Compound	Space group	Case	Theory	Remark	Result	expt.
Ni3Al2	P4/mmm	+2.25% biaxial strain in the (001) plane	GGA-PBE	-	near-Fermi-level density of states (DOS, window half-width ≈ 0.2 eV) 0.717 states/eV per atom; spin polarization near the Fermi level -11.48 %	-
CoNi3Si4	R3	-	r2SCAN+rVV10	-	near-Fermi-level density of states (DOS, window half-width ≈ 0.2 eV) 0.233 states/eV per atom	-
Ga2CS	P3m1	-	rSCAN	doubtful: the cell isn't fully relaxed	hole eff. mass (directional harmonic avg.) 0.351 m_e	-
InAlPSb	P-4m2	-	WC	-	V/N 27.4 Å³ per atom	-
TiReTe4	P-6m2	under 3 GPa	GGA-PBE	-	spin polarization near the Fermi level 12.07 %; largest on-site spin moment 0.374 μ_B	-
AgGaSn	I4mm	+2% biaxial strain in (001), no Poisson relaxation	MACE-MPA-0 (machine-learned potential)	-	ΔE vs. the undeformed cell 5.746 meV/atom; mean in-plane normal stress in the tension-positive convention 2.034 GPa	-
aluminum trichloride	Pm-3m	-	PBE+D3(BJ)	doubtful: it includes the strain energy of another functional's geometry	formation enthalpy -1.31 eV/atom	AlCl3 (C2/m): formation enthalpy = -704.2 kJ/mol (298.15 K)
LiSe2O2Cl	Imm2	lattice parameters set to LiS2O2Cl values	PBEsol+D3	-	CBM effective mass 0.87 m_e	-
Sc2In2AlN5	I4mm	uniaxial [001] strain of +2.4%	PET-OMat-S (machine-learned potential)	-	V/N 11.8 Å³ per atom	-
SnSi11	C222	biaxially strained by +1.5% in the (001) plane	PET-MAD-S 1.6 (machine-learned potential)	-	V/N 16.7 Å³ per atom	-
SrPb3	Pm-3m	-	MACE-MPA-0 (machine-learned potential)	-	V/N 32.1 Å³ per atom	SrPb3 (P4/mmm): volume = 30.84 Å³/atom (diffraction)
AgCu2Ga	P4/mmm	biaxially strained by +2% in the (001) plane	r2SCAN+D4	-	near-Fermi-level density of states (DOS, window half-width ≈ 0.2 eV) 0.259 states/eV per atom; ⟨v_F⟩ 11.03 10⁵ m/s	-
Ca2ZnN2	I4/mmm	+2.4% biaxial strain in the (001) plane	GLLB-SC	-	calculated minimum direct energy gap 2.584 eV	unstrained Ca2ZnN2 (crystalline Ca2ZnN2, I4/mmm): smallest direct gap = 1.9 eV (powder)
Cu2ScGaO4	P-3m1	-	r²SCAN	-	elastic tensor component C33 450.3 GPa; elastic tensor component C44 25.77 GPa; Hill-averaged Poisson ratio 0.347; aggregate compressional wave velocity V_P 6.553 km/s; shear sound speed (polycrystalline) 3.175 km/s; elastic-constant Debye temperature T_D 466.5 K	-
IrCuAl	P3m1	lattice parameters set to CoCuAl values	GGA-PBE	-	near-Fermi-level density of states (DOS, window half-width ≈ 0.2 eV) 0.445 states/eV per atom; ⟨v_F⟩ 5.681 10⁵ m/s	-
aluminium nitride	-	biaxially strained by -0.5% in the (0001) plane	DFT-LDA	without LO-TO splitting	highest Γ-point phonon frequency 737 1/cm	AlN (F-43m): highest zone-centre phonon = 646 cm⁻¹ (film, infrared spectroscopic ellipsometry)
WTi3Si4	Pmm2	biaxially strained by -0.5% in the (001) plane	GGA-PBE	-	lattice parameter a 2.996 Å; b-axis lattice constant 8.115 Å; lattice constant c 4.886 Å; density 6.148 g/cm3; ⟨d_NN⟩ 2.620 Å; distance from titanium to the closest atom in its first coordination shell 2.613 Å	-
SiGe	P3m1	-	BLYP	-	formation enthalpy 0.03 eV/atom	-
BaSr2Ta3O9	Cmmm	-	GGA-PBE	-	near-Fermi-level density of states (DOS, window half-width ≈ 0.4 eV) 0.235 states/eV per atom	-
GaAlN2	Cm	biaxially strained by -1% in the (001) plane	GGA-PBE	-	largest Ga–ligand distance in the first coordination shell 1.975 Å; out-of-plane strain ε_⊥ for the (001) orientation 0.696 %	-
YAg2	P6/mmm	on the lattice of YGa2	GGA-PBEsol	-	⟨d_NN⟩ 2.648 Å; ⟨d_NN⟩ (Ag site, 3-fold coordination) 2.402 Å	-
ScAlN2	Cm	-	DFT-LDA	doubtful: it includes the strain energy of another functional's geometry	formation enthalpy -1.92 eV/atom	-
selenium(IV) oxide	P43212	-	GGA-PBE	doubtful: the cell is unstable against strain in DFT	elastic tensor component C11 -35.88 GPa; elastic tensor component C12 62.36 GPa; elastic tensor component C13 3.17 GPa; elastic tensor component C33 38.49 GPa; elastic tensor component C44 15.57 GPa	-
Pb3ZrTi2O9	Cm	-	SevenNet-l3i5+D3(BJ) (machine-learned potential)	-	formation enthalpy -2.40 eV/atom	-
spinel nickel cobalt sulphide	-	biaxially strained by -2.4% in the (110) plane	PET-OMat-S (machine-learned potential)	-	V/N 14.2 Å³ per atom	-
Au2ZnIn	P-6m2	under 0.5 GPa	CHGNet 0.3.0 (machine-learned potential)	-	V/N 20.8 Å³ per atom	-
NaYSeTe	R3m	-	GGA-PBEsol	-	hole eff. mass (directional harmonic avg.) 0.364 m_e	-
Li2AgSn	Fm-3m	-	GGA-PBEsol	-	formation enthalpy -0.31 eV/atom	-
Ba3Ga3Si2NbO14	P321	[1-100], [0001] shear strain component = +5.4%	PET-OMat-S (machine-learned potential)	-	ΔE vs. the undeformed cell 6.678 meV/atom; shear stress τ 2.636 GPa	-
Au3Ag2Cu2Al2	P3m1	under 1.5 GPa	EAM (force field)	-	V/N 15.8 Å³ per atom	-
Ge2Si	P3m1	biaxially strained by +1.5% in the (0001) plane	GGA-PBE	-	calculated minimum direct energy gap 0.383 eV	-
TaNbO4	Cmmm	-	revTPSS	doubtful: it includes the strain energy of another functional's geometry	formation enthalpy -2.50 eV/atom	-